* Mg2ZnSi in Amm2: PET-OMat-S (machine-learned potential) volume per atom 19.1 Å³ per atom
* NaTlSe2 in P-6m2: SCAN volume per atom 28.9 Å³ per atom
* CsNaCdTe2 in I-4m2: DFT-HSE06 calculated minimum vertical band gap 1.984 eV
* beta-nickel monoaluminide: DFT-r2SCAN lattice parameter along the a axis 2.861 Å, mass density 6.075 g/cm3, mean NN distance 2.478 Å, smallest separation between any nickel atom and another atom 2.478 Å [observed: a = 2.86 Å (CsCl type), density 5.86 g/cm³]
* Y<sub>2</sub>CoSn<sub>3</sub> in Cm: DFT-PBEsol (remark: without LO-TO splitting) top zone-centre optical mode 265 cm-1
* MoN<sub>2</sub> (molybdenum dinitride) in P6<sub>3</sub>/mmc, +0.8% uniaxial strain along [1-100]: DFT-r2SCAN lattice parameter along the a axis 2.931 Å, lattice parameter c 7.716 Å, mass density 7.207 g/cm3, mean NN distance 1.618 Å, shortest center-to-vertex distance in the N coordination polyhedron 1.381 Å, maximum distance from N to its first-shell neighbors 1.381 Å
* Ti<sub>2</sub>Ag in I4/mmm, -1% uniaxial strain along [001]: DFT-HSE06 DOS within ~0.2 eV of E<sub>F</sub> 0.365 states/eV per atom, mean carrier speed at the Fermi energy 5.387 10⁵ m/s, strain-induced change in total energy 0.305 meV/atom, uniaxial normal stress (compression negative) -0.444 GPa
* NbSbO5 in P4/n: DFT-r2SCAN mass density 5.178 g/cm3, mean NN distance 1.843 Å, lattice parameter along the a axis 6.839 Å, lattice parameter c 4.040 Å, mean distance between the antimony site and the 4 closest atoms 1.867 Å
* 2H-MoTe2 in P63/mmc: optB88-vdW (remark: without LO-TO splitting) top zone-centre optical mode 278 cm-1 [observed: highest zone-centre phonon 290 cm⁻¹ (micro-Raman)]
* Hf<sub>2</sub>CSn MAX phase, +2.25% shear strain between [1-100] and [0001]: DFT-PBEsol calculated bandgap energy 0.00 eV
* Mo<sub>2</sub>TiSi<sub>3</sub> in Amm2, -0.75% uniaxial strain along [010]: DFT-PBEsol calculated bandgap energy 0.00 eV
* Hf<sub>2</sub>V in P4/nmm: DFT-HSE06 calculated bandgap energy 0.00 eV
* HgB<sub>2</sub>C<sub>8</sub>P<sub>8</sub> in P-3m1: HSE06+D3(BJ) calculated minimum vertical band gap 1.305 eV
* ordered K<sub>0.5</sub>Na<sub>0.5</sub>LiSe in P4mm: WC E<sub>form</sub> -1.18 eV per atom
* Cs2CaBr2I2 in I4/mmm: DFT-PBEsol C<sub>44</sub> 2.64 GPa, maximum phonon frequency at Γ (simulation cell) 211.4 cm-1, Poisson's ratio (Voigt–Reuss–Hill average) 0.313, polycrystalline P-wave velocity 2.405 km s⁻¹, polycrystalline transverse sound velocity 1.255 km s⁻¹, θ<sub>D</sub> from the mean sound velocity 119.5 K
* Pt2Ge in I4/mmm: DFT-r2SCAN lattice parameter along the a axis 3.976 Å, lattice parameter c 6.310 Å, mass density 15.41 g/cm3, mean NN distance 2.538 Å
* RhPtNiAl<sub>3</sub> in P3m1, -4.5% biaxial strain in the (0001) plane: DFT-HSE06 DOS within ~0.2 eV of E<sub>F</sub> 0.391 states/eV per atom
* D022 VAl3 in I4/mmm, -1.6% uniaxial strain along [100]: DFT (LDA) DOS within ~0.2 eV of E<sub>F</sub> 0.246 states/eV per atom, mean carrier speed at the Fermi energy 2.040 10⁵ m/s, strain-induced change in total energy 2.245 meV/atom, uniaxial normal stress (compression negative) -3.157 GPa
* SiC in Imm2, +0.8% biaxial strain in the (100) plane: DFT-HSE06 calculated bandgap energy 1.37 eV [observed: unstrained SiC (2H, P63mc): band gap 3.3 eV (indirect)]
* HfTaZrSi<sub>6</sub> in P2, on the lattice of HfTaVSi6: DFT-HSE06 calculated bandgap energy 0.00 eV
* MgHg2ZnSe4 in P-42m: DFT-PBEsol lowest zone-centre optic mode frequency (negative when imaginary) 18.80 cm-1
* HgZn3Se3Te in Pmm2: PET-OMAD-S (machine-learned potential) (remark: without LO-TO splitting) top zone-centre optical mode 215 cm-1
* ZnGeO<sub>3</sub> (zinc metagermanate) in Amm2, +3% uniaxial strain along [010]: SevenNet-l3i5 (machine-learned potential) strain-induced change in total energy 7.601 meV/atom, uniaxial normal stress (compression negative) 5.546 GPa
* Sr<sub>4</sub>SbTe<sub>2</sub>Cl in I4/mmm: DFT (LDA) (remark: doubtful) average electron effective mass 0.37 m0